Calculated properties

1. MoN2Nb (P-6m2): DFT (LDA) electronic DOS in a window of about ±0.4 eV centered on the Fermi energy 0.409 states/eV per atom
2. SSeZn2(10-10) (P6_3mc), film thickness 16.8 Å: DFT-PBEsol ionization energy 5.52 eV
3. pyrite-type IrS2, antimony at the iridium position, dopant: Sb, 12.5%: TPSS electronic DOS in a window of about ±0.4 eV centered on the Fermi energy 0.584 states/eV per atom
4. AsGa3PSb (P3m1), neutral antimony vacancy defect, 24-atom supercell, referenced to the pure elements: DFT-PBEsol formation energy 1.90 eV
5. Th2Zn (I4/mcm), Cd substituting for Zn, 12.5% Cd: r²SCAN+D3(BJ)-ATM electronic DOS in a window of about ±0.4 eV centered on the Fermi energy 1.021 states/eV per atom
6. layered hexagonal AlN(0001), film thickness 14.6 Å: HSE06@PBE computed electronic band gap 4.32 eV [expt.: bulk AlN (hexagonal): band gap = 6.2 eV (300 K, direct)]
7. HfN3Ti2 (P-3m1), neutral nitrogen vacancy defect (next to 6 Ti), 24-atom supercell, referenced to the pure elements: PET-OMat-S (machine-learned potential) formation energy 2.84 eV
8. CdIn2S4 (I-4): MACE-MPA-0+D3(BJ) (machine-learned potential) cell volume per atom 25.5 Å3/atom [expt.: CdIn2S4 (Fd-3m): volume = 22.48 Å³/atom (diffraction)]
9. AlInO3 (P6_3/mmc), neutral fluorine at an interstitial site, simulation box of 30 atoms: DFT-PBE maximum host-atom displacement 1.397 Å
10. AlAs2Ga3P2(010) (Cm), film thickness 4.0 Å: HSE06@PBE computed electronic band gap 2.52 eV
11. In4Sb2AsP (P-42m): PBE+D3(BJ) maximum zone-centre vibrational frequency of the computational cell 278.1 cm⁻¹, mixing enthalpy with respect to P-43m In4Sb3As and P-43m In4AsP3 24.52 meV/atom
12. Hf3ZrSSe7 (Cm), sheet, 1 layer: PBE+D3(BJ) E_form -1.28 eV per atom
13. BaO12Sn4Sr3 (Im-3m): SevenNet-l3i5 (machine-learned potential) E_form -2.18 eV per atom
14. orthorhombic PtSi(100), film thickness 11.1 Å: PET-OMat-S (machine-learned potential) surface energy per unit area 1.31 J/m²
15. TiMo3Te8 (Pm): DFT (LDA) electronic DOS in a window of about ±0.4 eV centered on the Fermi energy 0.494 states/eV per atom
16. Ga3InSb4 (P-43m): DFT-r2SCAN a-axis length 6.243 Å
17. In3GaSe3S, sheet: DFT-PBEsol computed electronic band gap 1.59 eV
18. Al4GeO8 (C2/m), (001) surface, 7.6 Å film: DFT-PBE (remark: doubtful: it includes the strain energy of another functional's geometry) surface energy per unit area 1.26 J/m²
19. IrMn3, (0001) film, ~8 Å thick: DFT-PBEsol electronic DOS in a window of about ±0.2 eV centered on the Fermi energy 1.222 states/eV per atom
20. GaN3Sc2(110) (I4/mmm), film thickness 6.6 Å: DFT-PBEsol computed electronic band gap 1.24 eV
21. AlAsInP (Pmm2), lead at the indium position, dopant: Pb, 12.5%: DFT-PBEsol a-axis length 4.075 Å, length of lattice vector b 4.111 Å, lattice parameter c 5.806 Å, avg. dopant–NN distance (4 neighbors) 2.717 Å, volume change per atom 1.353 %
22. Ge2Si8W5 (I4mm), niobium at the tungsten position (site 5 of 5), dopant: Nb, 20%: DFT-PBEsol a-axis length 3.230 Å, lattice parameter c 39.88 Å, avg. dopant–NN distance (10 neighbors) 2.686 Å, volume change per atom 1.350 %
23. Co3O6Pd2Pt(100) (C2/m), film thickness 12.7 Å: optB88-vdW electronic DOS in a window of about ±0.2 eV centered on the Fermi energy 0.415 states/eV per atom
24. Mg4HfTiO8 (P2221), neutral O vacancy (site 1 of 4), 28-atom cell: DFT-r2SCAN computed largest Eg near the Fermi energy 2.719 eV, computed HOMO-LUMO gap 1.021 eV